DFT results

cubic strontium difluoride, -1.6% equibiaxial strain in (110) by DFT (PBEsol) -> electron band mass 0.51 m_e
TiMoSi2 (titanium molybdenum silicide) (space group Pmm2, no. 25), +1.5% equibiaxial strain in (001) by DFT (PBE) -> mean density of states in a window of roughly ±0.2 eV centred on E_F 0.462 states/eV per atom, mean magnitude of the group velocity on the Fermi surface 5.285 10⁵ m/s
bismuth telluride iodide, 2D form by PW91 (remark: doubtful) -> electron affinity 4.21 eV
33R-carborundum, -0.5% [1-100] uniaxial strain by Tersoff (force field) -> ΔE vs. the undeformed cell 0.363 meV atom⁻¹, σ (uniaxial, tension positive) -2.249 GPa
Ga2ScN3 (gallium scandium nitride) (space group P3m1, no. 156) by DFT (PBEsol) -> static dielectric constant 11.8
Ba3SnTi2O9 (barium tin titanium oxide) (space group P4/mmm, no. 123), at the lattice parameters of Pb3SnTi2O9 by DFT (PBE) -> calculated electronic band gap 1.89 eV
SrTiO3 (space group Amm2), on the lattice of BaTiO3 by DFT-LDA -> calculated lowest direct bandgap 3.103 eV; vs experiment: unstrained SrTiO3 (Pm-3m): smallest direct gap = 3.74 eV (photoelectrolysis quantum efficiency)
β-trisilicon tetranitride by PET-MAD-S 1.6 (machine-learned potential) -> C44 106.4 GPa, ν (Hill average) 0.279, Vickers hardness (empirical model) 18.52 GPa, longitudinal acoustic velocity (polycrystalline average) 11.18 km s⁻¹, v_t (polycrystal) 6.189 km s⁻¹, θ_D^el 940.7 K; vs experiment: C44 = 124 GPa (β, whiskers), Poisson's ratio = 0.26 (ceramic, hot-pressed, 0% open porosity), Knoop hardness = 15.69 GPa (β), longitudinal speed of sound = 10600 m/s (β, ceramic, sintered, acicular grains in fine-grained matrix); Si3N4 (phase not stated): transverse speed of sound = 6.25 km/s (ceramic), Debye temperature = 1248 K
BaNbSb2 (barium niobium antimonide) (space group I4/mmm, no. 139) by DFT (PBEsol) -> C44 32.19 GPa, ν (Hill average) 0.281, longitudinal acoustic velocity (polycrystalline average) 3.818 km s⁻¹, v_t (polycrystal) 2.108 km s⁻¹, θ_D^el 227.8 K
As4B3Ga (space group Pmm2, no. 25) by DFT (PBEsol) -> bulk modulus B_0 116 GPa
Mg2BiTaN4 (magnesium bismuth tantalum nitride) (space group I-4m2, no. 119) by PET-OMat-S (machine-learned potential) (remark: without LO-TO splitting) -> highest phonon wavenumber at q = 0 (without LO–TO splitting) 498 1/cm
InSSbTe2, 2D form by HSE06@PBE (remark: doubtful) -> electron affinity 5.19 eV
manganese(II) telluride (space group Fm-3m, no. 225) by DFT (PBE) -> mean atomic volume 23.6 Å3/atom; vs experiment: MnTe (P63/mmc): volume = 24.89 Å³/atom (diffraction)
Fe2Ni3 (space group P-3m1), -3% biaxial strain in the (0001) plane by EAM (force field) -> mean atomic volume 10.4 Å3/atom
Ta2NbWRu4 intermetallic (space group P4mm, no. 99) by PET-MAD-S 1.6 (machine-learned potential) (remark: without LO-TO splitting) -> highest phonon wavenumber at q = 0 (without LO–TO splitting) 208 1/cm
Ag4AsSbSr (space group R3m, no. 160), -2.4% [0001] uniaxial strain by PET-OMAD-S (machine-learned potential) -> ΔE vs. the undeformed cell 2.750 meV atom⁻¹, σ (uniaxial, tension positive) -1.760 GPa
NaKCl2 (space group P4/mmm) by DFT (PBE) -> calculated lowest direct bandgap 4.653 eV
tantalum dioxide fluoride (space group P4/mmm, no. 123) by DFT (PBE) (remark: doubtful) -> electron band mass 0.53 m_e
ordered Ba0.5Sr0.5Hf0.5Zr0.5O3 (space group P4/nmm, no. 129) by optB88-vdW (remark: doubtful: it includes the strain energy of another functional's geometry) -> formation energy from the elements -3.72 eV/atom
Cs2CuF6 (space group Fm-3m), -4.5% biaxial strain in the (001) plane, other dimensions held by DFT (PBEsol) -> avg. NN distance r_NN 2.095 Å
Hf2NbTiO8 (hafnium niobium titanium oxide) (space group P-42m, no. 111), +1.6% [001] uniaxial strain by DFT (PBE) -> strain averaged over the two transverse directions -0.412 %
C (space group Fd-3m), +3.6% shear strain between [110] and [001] by PBEsol0 -> calculated electronic band gap 5.85 eV; vs experiment: unstrained C (diamond, Fd-3m): band gap = 5.47 eV (300 K)
ordered K1.5Na0.5CrO4 (space group P-3m1, no. 164), [0001] axis strained by -3%, remaining dimensions unchanged by DFT (PBE) -> avg. NN distance r_NN 1.922 Å, shortest Na–neighbor distance in the first coordination shell 2.376 Å, longest Na bond length in the first coordination shell 2.376 Å
Ba3SrCo4O12 (space group Pm), no spin by DFT (PBEsol) -> cell parameter a 4.723 Å, lattice parameter b 5.539 Å, unit-cell edge length c 9.552 Å, ρ 6.164 g/cm^3, avg. NN distance r_NN 2.029 Å
chalcopyrite silver indium diselenide by DFT (r2SCAN) -> m.p. 1022 K; vs experiment: melting point = 777 °C
CuPt-ordered GaAlAs2 (space group R3m), -3% uniaxial strain along [1-100] by DFT (PBE) -> strain averaged over the two transverse directions 0.740 %
CoCu5Sn6 intermetallic (space group R-3, no. 148) by SevenNet-l3i5 (machine-learned potential) (remark: without LO-TO splitting) -> highest phonon wavenumber at q = 0 (without LO–TO splitting) 218 1/cm
AlB2-type TaB2 (space group P6/mmm) by DFT (PBE) (remark: without LO-TO splitting) -> highest phonon wavenumber at q = 0 (without LO–TO splitting) 797 1/cm
Si3GeN4SeO (space group P1), +1.5% biaxial strain in the (100) plane by DFT (r2SCAN) -> cell parameter a 4.863 Å, lattice parameter b 5.613 Å, unit-cell edge length c 5.637 Å, ρ 3.828 g/cm^3, avg. NN distance r_NN 1.775 Å, shortest Se–neighbor distance in the first coordination shell 2.246 Å
Ga6AlP7 (gallium aluminum phosphide) (space group R3m, no. 160), +3% [11-20] uniaxial strain by DFT (PBE) -> mean atomic volume 21.2 Å3/atom
GaS (space group P63mc), on the lattice of GaSe by PBE+D3(BJ) -> avg. NN distance r_NN 2.400 Å, average distance from the S site to its 3 nearest neighbors 2.400 Å
ScN (space group P63mc), on the lattice of InN by PET-MAD-S 1.6 (machine-learned potential) -> Hill shear modulus 48.16 GPa, Young's modulus E in the Hill approximation 124.2 GPa, C11 173.9 GPa, C12 77.15 GPa, C13 68.53 GPa, C33 124.4 GPa